Calculated properties

Formula & Space group & Method & Formation energy [eV per atom] & experimental value \\
\hline
monoclinic Mo₂S₃ & No. 11 & r2SCAN & -0.82 & formation enthalpy = -407.1 kJ/mol (monoclinic, 298 K) \\
cubic HoN & No. 225 & AM05 & -1.77 & formation enthalpy = -356 kJ/mol (rock salt) \\
double perovskite La₂MgTiO₆ & - & vdW-DF-cx & -3.43 & - \\
orthorhombic CrOCl & No. 59 & optB86b-vdW & -1.75 & formation enthalpy = -139 kcal/mol, or -2.01 eV/atom \\
NaCrSi2O6 & C2/c & r2SCAN+U & -2.83 & - \\
trigonal Rb₂ZrF₆ & No. 164 & PBE & -3.40 & - \\
L12 FePd₃ & No. 221 & optB88-vdW & -0.09 & formation enthalpy = -0.1658 eV/atom (high-temperature direct synthesis calorimetry) \\
monoclinic TaNi₃ & - & revTPSS & -0.37 & - \\
AlB2-type TaB₂ & No. 191 & LDA & -0.72 & formation enthalpy = -188.7 kJ/mol (298 K, fluorine bomb calorimetry) \\
tetragonal TlAgTe₂ & No. 119 & PBE+D3 & -0.01 & formation enthalpy = -62.1 kJ/mol (298 K, EMF) \\
monoclinic CaV₂O₆ & No. 12 & MS2 & -2.67 & formation enthalpy = -2329.3 kJ/mol, or -2.6824 eV/atom (single crystal, 298 K) \\
thenardite (Na₂SO₄) & - & PBE0 & -1.89 & formation enthalpy = -1387.1 kJ/mol (orthorhombic, 298 K) \\
rock-salt ThC & Fm-3m & r2SCAN+rVV10 & -0.43 & formation enthalpy = -125.6 kJ/mol (298 K) \\
alpha-MnAs & - & HSE06 & -0.41 & formation enthalpy = -57.7 kJ/mol, or -0.299 eV/atom (NiAs type, 298 K) \\
monoclinic Pb₇O₄(BO₃)Br₃ & No. 15 & r2SCAN+D4 & -1.48 & - \\
KTP-type TlTiO(PO₄) & - & r2SCAN0 & -2.63 & - \\
trigonal Cs₃Sb₂Cl₉ & No. 150 & HSE06, corrected for spin-orbit coupling & -1.50 & - \\
hexagonal Pd₂Si & No. 189 & HSE06+D3 & -0.91 & formation enthalpy = -240.2 kJ/mol, or -0.8297 eV/atom \\
hexagonal Sc₅Ga₃ & No. 193 & optB88-vdW & -0.54 & formation enthalpy = -475.2 kJ/mol (powder, 298 K, direct synthesis calorimetry) \\
B32 LiIn & - & r2SCAN0 & -0.42 & - \\
orthorhombic K₂SO₄ & No. 62 & vdW-DF-cx & -1.97 & formation enthalpy = -1437.8 kJ/mol (arcanite, 298 K) \\
cubic Ag₃PO₄ & - & PBE & -1.04 & formation enthalpy = -990 kJ/mol (cubic, 298 K) \\
cubic Na₂S & - & BEEF-vdW, with its ensemble's spread & -1.14 & formation enthalpy = -364.8 kJ/mol (298 K) \\
monoclinic In₄(P₂S₆)₃ & No. 14 & r2SCAN0 & -0.53 & - \\